{"formula": "beta-tridymite silica", "sg": "P6₃/mmc, no. 194", "case": "+1.5% [112̄0]/[0001] shear strain", "xc": "PBEsol+D3", "calculated band gap [eV]": 6.1, "experiment": "unstrained SiO2 (amorphous, fused silica): band gap = 9.0 eV (298 K)"}
{"formula": "In2Ga3Al2P7", "sg": "R3m", "xc": "HSE06", "calculated band gap [eV]": 1.9}
{"formula": "AsC₂SnTa₄", "sg": "P6̄m2, no. 187", "case": "+2.4% equibiaxial strain in (0001), other strain components zero", "xc": "r²SCAN", "calculated band gap [eV]": 0.0}
{"formula": "La3Pd4Ag4", "sg": "Immm", "case": "on the lattice of La3Pd4Zn4", "xc": "HSE06", "calculated band gap [eV]": 0.0}
{"formula": "Ru₄TaW₄", "sg": "I4/mmm, no. 139", "xc": "HISS", "calculated band gap [eV]": 0.0}
{"formula": "O₇Ti₂V₂", "sg": "Fd3̄m, no. 227", "xc": "HSE12s", "calculated band gap [eV]": 3.3}
{"formula": "Hf3Ti2Se9Te", "sg": "P3m1", "case": "at 3 GPa", "xc": "HSE06", "calculated band gap [eV]": 0.0}
{"formula": "cubic double perovskite Ba₂BiO₆Ta", "case": "at a pressure of 10 GPa", "xc": "HSE06", "calculated band gap [eV]": 3.5, "experiment": "Ba2BiO6Ta (R-3): band gap = 3.2 eV (film, 40 nm, optical absorption)"}